Calculations on rhombohedral ScLuO₃ (space group R-3c, No. 167) with SevenNet-0+D3(BJ) (machine-learned potential) yield a softest optical mode frequency at q = 0 (negative if unstable) of -268.2 cm⁻¹.
Calculations on hexagonal TiMoN₂ (space group P-6m2, No. 187) with DFT-PBEsol yield a density of electronic states g(E) within roughly 0.2 eV on either side of the Fermi level of 0.578 states/eV per atom and a mean Fermi speed of 2.698 10⁵ m/s.
Calculations on monoclinic ScTaSb₂Cl₂ (space group P2/m, No. 10) with DFT (LDA) yield a density of electronic states g(E) within roughly 0.2 eV on either side of the Fermi level of 0.523 states/eV per atom.
Calculations on Ni3Au (space group R-3m) with DFT (LDA) (remark: doubtful: it includes the strain energy of another functional's geometry) yield an enthalpy of formation of 0.24 eV per atom.
With DFT-PBE, we obtain for tetragonal Pb₂HfTiO₆ (space group I4/m, No. 87) ((001) biaxial strain, ε_∥ = -2.25%, ε_⊥ = 0) an E(ε) − E(0) of 16.81 meV/atom and an average in-plane normal stress (+ tensile, − compressive) of -9.129 GPa.
With DFT-PBE, we obtain for monoclinic MgCd₂ZnO₄ (space group Pm, No. 6) (+2% axial strain in the [001] direction) an effective mass of electrons of 0.14 m0.
Calculations on a nanosheet of VPd₅Br₂ with DFT (r2SCAN) yield a WF of 5.05 eV.
With PBE+U, we obtain for rock-salt cadmium(II) oxide a frequency of the highest optical mode at Γ in the computed cell of 425.7 cm⁻¹.
With DFT-PBE, we obtain for tetragonal Si₅C₄Ge (space group I-4, No. 82) (remark: doubtful) a static relative permittivity of 12.7.
With vdW-DF-cx, we obtain for rhombohedral Mg₂Zn₅O₇ (space group R3m, No. 160) a directional harmonic mean hole mass ⟨1/m_h*⟩⁻¹ of 0.806 m0.
Calculations on Ga2AlP3 (space group I-4m2) with DFT-PBEsol yield an enthalpy of formation of -0.46 eV per atom.
With PET-OMat-S (machine-learned potential), we obtain for orthorhombic NiCuZn₂ (space group Pmmm, No. 47) (remark: without LO-TO splitting) a highest-frequency Γ mode without LO–TO splitting of 234 cm⁻¹.
Calculations on orthorhombic HfPtSi₄ (space group Amm2, No. 38) (under an applied pressure of 4 GPa) with r2SCAN+SOC yield a volume per atom of 14.8 Å³ per atom.
With MACE-MPA-0 (machine-learned potential), we obtain for trigonal PbZn₅SeTe₅ (space group P3m1, No. 156) (remark: without LO-TO splitting) a highest-frequency Γ mode without LO–TO splitting of 184 cm⁻¹.
With DFT-PBE, we obtain for δ-WN (space group P-6m2) a volume per atom of 10.2 Å³ per atom. When WN (P-6m2) is measured, the volume is 10.23 Å³/atom (diffraction).
With DFT-PBE, we obtain for orthorhombic In₄AlP₅ (space group Imm2, No. 44) (-1.6% (100) biaxial strain) a directional harmonic mean hole mass ⟨1/m_h*⟩⁻¹ of 0.179 m0, an E(ε) − E(0) of 5.514 meV/atom and an average in-plane normal stress (+ tensile, − compressive) of -2.130 GPa.
Calculations on trigonal hafnium ditelluride (space group P-3m1, No. 164) (-1% (0001) biaxial strain) with rev-vdW-DF2 yield a calculated E_g of 0.00 eV.
Calculations on rhombohedral Hg₇S₄Se₃ (space group R3m, No. 160) with DFT-PBEsol yield an enthalpy of formation of -0.18 eV per atom.
Calculations on monoclinic Y₂HfSiO₇ (space group Cm, No. 8) (+1% axial strain in the [001] direction) with PBE0@PBE yield a calculated min. direct gap of 7.352 eV.
With WC, we obtain for orthorhombic Na₂ZnGe (space group Cmcm, No. 63) (under +1.2% shear between [010] and [100]) (remark: doubtful) a density of electronic states g(E) within roughly 0.2 eV on either side of the Fermi level of 0.087 states/eV per atom.
With DFT-PBE, we obtain for Li2MgMn3O8 (space group R-3m) (-2.4% biaxial strain in the (0001) plane) a maximum local spin moment of 2.759 Bohr magnetons, an E(ε) − E(0) of 12.02 meV/atom and an average in-plane normal stress (+ tensile, − compressive) of -7.814 GPa. When unstrained Li2MgMn3O8 (cation-ordered cubic spinel, P4332) is measured, the ordered moment is 3 μB (powder, for Mn, 1.8 K, SQUID magnetisation isotherm up to 7 T).
With PET-OMAD-S (machine-learned potential), we obtain for orthorhombic GaAlAs₂ (space group Pmc2₁, No. 26) an enthalpy of formation of -0.36 eV per atom.
With DFT-PBEsol, we obtain for B1 hafnium monocarbide (+1% (110) biaxial strain) a density of electronic states g(E) within roughly 0.2 eV on either side of the Fermi level of 0.144 states/eV per atom and an average in-plane normal stress (+ tensile, − compressive) of 5.380 GPa.
Calculations on WTeO6 (space group P21/c) with DFT-PBEsol yield a calculated E_g of 1.85 eV.
Calculations on orthorhombic PdNiBi₂ (space group Amm2, No. 38) with DFT-PBE yield a maximum local spin moment of 0.000 Bohr magnetons.
Calculations on Ba2SrSO6 (space group Fm-3m) with GW (G₀W₀@PBE) yield a calculated E_g of 5.71 eV.
With vdW-DF, we obtain for rhombohedral GaAl₃O₆ (space group R3, No. 146) an enthalpy of formation of -2.82 eV per atom.
Calculations on tetragonal TiAl₂ (space group I4/mmm, No. 139) with DFT-PBEsol yield a volume per atom of 15.9 Å³ per atom. In experiments on TiAl2 (Cmmm), the volume is 16.09 Å³/atom (diffraction).
Calculations on GeTi3O8 (space group C222) (on the lattice of HfTi3O8) with hybrid DFT (HSE06) yield a calculated min. direct gap of 3.956 eV.
Calculations on tetragonal Cr₃MoO₁₂ (space group P4mm, No. 99) with DFT-PBE yield an enthalpy of formation of -1.51 eV per atom.
With PET-MAD-S 1.6 (machine-learned potential), we obtain for trigonal BaSrHgAs₂ (space group P3m1, No. 156) (+1.5% axial strain in the [1-100] direction) an E(ε) − E(0) of 0.998 meV/atom and a uniaxial stress (tension positive) of 0.682 GPa.
Calculations on TbYNi4 (space group F-43m) (+1% biaxial strain in the (001) plane) with DFT-PBEsol yield a calculated density of 9.070 g/cm^3, an average nearest-neighbor distance of 2.625 Å, a shortest Tb–neighbor distance in the first coordination shell of 2.900 Å, a longest center-to-vertex distance in the Tb coordination polyhedron of 3.062 Å and a perpendicular strain ε_⊥ along the (001) normal of -1.133 %.